With DFT (r2SCAN), we obtain for CoTiF6 (#225) (-1.5% biaxial strain parallel to (001)) (remark: not the ground state) an atomic volume of 14.2 Å^3/atom. Calculations on copper pyrovanadate (#12) with CHGNet 0.3.0 (machine-learned potential) yield an atomic volume of 14.8 Å^3/atom. Experiment gives Cu2V2O7 (Fdd2) a volume of 12.67 Å³/atom (diffraction). Calculations on ordered Hg0.5Zn0.5S (#186) (P3m1 chemical order, 50% hetero-pairs) with PET-OMat-S (machine-learned potential) yield an atomic volume of 23.4 Å^3/atom. With DFT (PBE), we obtain for ReW2O9 (#164) (ε_[11-20] = -3%, uniaxial) an atomic volume of 13.8 Å^3/atom. Calculations on Al6PAs5 (#156) with PET-OMat-S (machine-learned potential) yield an atomic volume of 23.1 Å^3/atom. Calculations on Tb2Mn3Ge5 (#72) with DFT (PBE) yield an atomic volume of 17.1 Å^3/atom. Calculations on HfZrN2 (P3m1) with DFT (PBE) yield an atomic volume of 11.9 Å^3/atom. With PBE+D3(BJ), we obtain for 1T-HfSe2 (P-3m1) (-3% biaxial strain in the (0001) plane) an atomic volume of 23.0 Å^3/atom. With MACE-MPA-0 (machine-learned potential), we obtain for MnMoGe2 (P21) an atomic volume of 14.9 Å^3/atom. Calculations on Nb2CN (P4/nmm) with PET-OMAD-S (machine-learned potential) yield an atomic volume of 10.8 Å^3/atom. Calculations on Ca4Se3Te (Cm) with DFT (PBEsol) yield an atomic volume of 36.3 Å^3/atom. With DFT (PBEsol), we obtain for BaPd2PSb (#99) an atomic volume of 22.6 Å^3/atom. Calculations on GdYN2 (#123) with MACE-MPA-0 (machine-learned potential) yield an atomic volume of 15.2 Å^3/atom. Calculations on RuPt (#123) (+1.6% biaxial strain parallel to (001)) with PET-OMAD-S (machine-learned potential) yield an atomic volume of 14.4 Å^3/atom. With PET-MAD-S 1.6 (machine-learned potential), we obtain for Al2PAs (P-4m2) an atomic volume of 21.7 Å^3/atom. Calculations on SiSn (R3m) with DFT (PBE) yield an atomic volume of 27.8 Å^3/atom. Calculations on LuIn3 (#221) with rev-vdW-DF2 yield an atomic volume of 24.0 Å^3/atom. Measurements on it find a volume of 23.59 Å³/atom (diffraction). With DFT (PBEsol), we obtain for V2CrAu (P4/mmm) an atomic volume of 13.5 Å^3/atom. Calculations on ordered Ge0.5Si0.5O2 (#18) (+1.2% biaxial strain parallel to (100)) with DFT (PBEsol) yield an atomic volume of 8.6 Å^3/atom. With DFT (PBEsol), we obtain for AgCu2Pt (#216) (under 6 GPa) an atomic volume of 13.4 Å^3/atom. With r2SCAN+D3(BJ), we obtain for BaNaAgSnSe4 (#5) an atomic volume of 28.5 Å^3/atom. With DFT (PBEsol), we obtain for Ga2InBP4 (#6) an atomic volume of 18.9 Å^3/atom. Calculations on ordered Hf0.5Zr0.5S2 (#164) (-2.4% biaxial strain parallel to (0001)) with PET-MAD-S 1.6+D3(BJ) (machine-learned potential) yield an atomic volume of 21.7 Å^3/atom. Calculations on ordered HgS0.5Se0.5 (#166) with DFT (r2SCAN) yield an atomic volume of 22.5 Å^3/atom. With DFT (PBE), we obtain for NbW2Mo (#10) an atomic volume of 16.5 Å^3/atom. With DFT-LDA, we obtain for ordered GaP0.25As0.75 (#25) an atomic volume of 21.5 Å^3/atom. With MACE-MPA-0 (machine-learned potential), we obtain for Hf3Nb3C4 (#156) (under 8 GPa) an atomic volume of 13.7 Å^3/atom. Calculations on Ge2C3 (#166) (under 1.5 GPa) with rVV10 yield an atomic volume of 11.4 Å^3/atom. With MACE-MPA-0 (machine-learned potential), we obtain for MgAg2SiTe4 (#82) an atomic volume of 32.3 Å^3/atom. Calculations on BaCdSb2 (#139) (-1.5% biaxial strain parallel to (001)) with DFT (r2SCAN) yield an atomic volume of 31.9 Å^3/atom. Calculations on 4H diamond (carbon) with MACE-MPA-0 (machine-learned potential) yield an atomic volume of 5.8 Å^3/atom. Experiment gives C (Fd-3m) a volume of 5.67 Å³/atom (diffraction). Calculations on Hf2TiN3 (#139) with MACE-MPA-0 (machine-learned potential) yield an atomic volume of 11.1 Å^3/atom.